AlIr2DyCa (space group C2); DFT (PBEsol); net magnetic moment 0.97 μB per atom
Mo3Co (space group Pm-3n); PBEsol+SOC; net magnetic moment 0.34 μB per atom
CoFBr (space group P21/m); DFT (r2SCAN); net magnetic moment 1.00 μB per atom
Al3CoIr2Ti3 (space group P-62m); r²SCAN+SOC; net magnetic moment 0.05 μB per atom
Rh4CuCoTi6 (space group I4/mmm); LDA (VWN) (remark: doubtful); net magnetic moment 0.05 μB per atom
CoFe2Ge (space group P4/mmm), -1% isotropic strain within the (100) plane; PBEsol+SOC; net magnetic moment 1.33 μB per atom [experiment: unstrained CoFe2Ge (F-43m): saturation moment per atom = 1.25 μB (polycrystal, 5 K, SQUID magnetometry at 5 T)]
Nd2O3 (space group C2/m); hybrid DFT (HSE06); net magnetic moment 0.00 μB per atom
In2CuSc3 (space group P4/mmm); DFT (r2SCAN); net magnetic moment 0.07 μB per atom
Ni2SiO4 spinel, +0.8% isotropic strain within the (110) plane; Hartree-Fock; net magnetic moment 0.57 μB per atom
MoNaCsCl6 (space group P312), +1.2% isotropic strain within the (0001) plane; DFT (PBEsol); net magnetic moment 0.22 μB per atom
Fe4Cr (space group I4/mmm); DFT (r2SCAN) (remark: doubtful); net magnetic moment 1.65 μB per atom
AuFeF6 (space group R-3), +0.8% isotropic strain within the (10-10) plane; r²SCAN+rVV10; net magnetic moment 0.38 μB per atom
LaMn2Ga2C (space group P4/mmm); DFT (PBEsol); net magnetic moment 0.23 μB per atom
MnCs2I5Br (space group I4mm); HSE03; net magnetic moment 0.33 μB per atom
Fe4Al3 (space group I4/mmm); hybrid DFT (HSE06); net magnetic moment 1.54 μB per atom
D019 Fe3Sn (space group P63/mmc), -1% uniaxial strain along [1-100]; DFT (PBEsol); net magnetic moment 1.63 μB per atom [experiment: unstrained Fe3Sn (P63/mmc): saturation moment per atom = 1.7 μB (single crystal, 2 K, SQUID magnetometry)]